Simulation summary

compound	symmetry	system	method	volume [Å³/atom]	observed
B2AsBi	R3m	-	r2SCAN+SOC	17.0	-
CuNpPO	P4/nmm	+2.4% [001] uniaxial strain	r²SCAN	14.9	unstrained CuNpPO (P4/nmm): volume = 14.57 Å³/atom (100 K, diffraction)